Computed values

Crystal & Symmetry & Case & lab value & Method & Remark & Result \\
\hline
SiGe & R-3m & - & Si0.5Ge0.5 (diamond-type random alloy, Fd-3m): highest zone-centre phonon = 490 cm⁻¹ (film, 300 K, Raman scattering) & GGA-PBEsol & without LO-TO splitting & highest Γ-point phonon frequency 481 cm^-1 \\
Pb2KRbS3 & Cm & - & - & PET-MAD-S 1.6+D3(BJ) (machine-learned potential) & - & ΔHf -1.00 eV atom⁻¹ \\
NiRhHf2 & P4/mmm & - & - & optB86b-vdW & without LO-TO splitting & highest Γ-point phonon frequency 166 cm^-1 \\
CsRb3Pd2Te4 & C2 & - & - & PET-OMat-S (machine-learned potential) & - & volume 37.2 Å³/atom \\
Ti2Ta2GeSi & P4mm & - & - & HSE & - & density of states within about 0.2 eV of the Fermi energy 0.412 states/eV per atom \\
BiGa2Sr & P4/mmm & using the SrSn2Bi cell parameters & - & HSE & - & density of states within about 0.2 eV of the Fermi energy 0.326 states/eV per atom \\
Tl2KRbBrCl3 & Pm & - & - & GGA-PBEsol & - & static relative permittivity 11.7 \\
tetragonal InAgSe2 & - & +0.5% isotropic strain within the (110) plane & - & PET-OMat-S (machine-learned potential) & - & softest optical mode frequency at q = 0 (negative if unstable) 28.53 cm^-1 \\
AlB2-type NbB2 & - & - & formation enthalpy = -198 kJ/mol (298 K, calorimetry) & HSE & doubtful: it includes the strain energy of another functional's geometry & ΔHf -0.81 eV atom⁻¹ \\
Al6C3Te2S & C2 & - & - & PET-OMat-S (machine-learned potential) & - & bulk modulus 91 GPa \\
Al2ZnAgCa & Imm2 & using the SrAgZnAl2 cell parameters & - & GGA-PBEsol & - & density of states within about 0.2 eV of the Fermi energy 0.452 states/eV per atom; orientationally averaged unscreened plasma frequency 6.138 eV; directionally averaged resistivity–mean free path product 11.11 10⁻¹⁶ Ω m² \\
Ga2Au2CaSr & P-3m1 & uniaxially strained by -0.75% along [1-100] & - & HSE & - & volume 23.4 Å³/atom \\
Mg2ZnHgS4 & P-42m & - & - & PBEsol+U & - & calculated band gap Eg 1.69 eV \\
HgCdBe2Te4 & I-4 & - & - & r²SCAN & - & softest optical mode frequency at q = 0 (negative if unstable) 40.38 cm^-1; average lattice thermal conductivity at 300 K 2.940 W m-1 K-1; in-plane (⊥ c) lattice thermal conductivity at 300 K 3.117 W m-1 K-1; c-axis lattice thermal conductivity at 300 K 2.586 W m-1 K-1; direction-averaged lattice contribution to the thermal conductivity at 300 K with every element isotopically pure 2.978 W m-1 K-1 \\
InTl2Na3O6 & C2/m & - & - & r²SCAN & - & ΔHf -1.43 eV atom⁻¹ \\
K2GaH5 & P4/mmm & on the lattice of K2AlH5 & - & PBEsol+D3(BJ) & without LO-TO splitting & highest Γ-point phonon frequency 1571 cm^-1 \\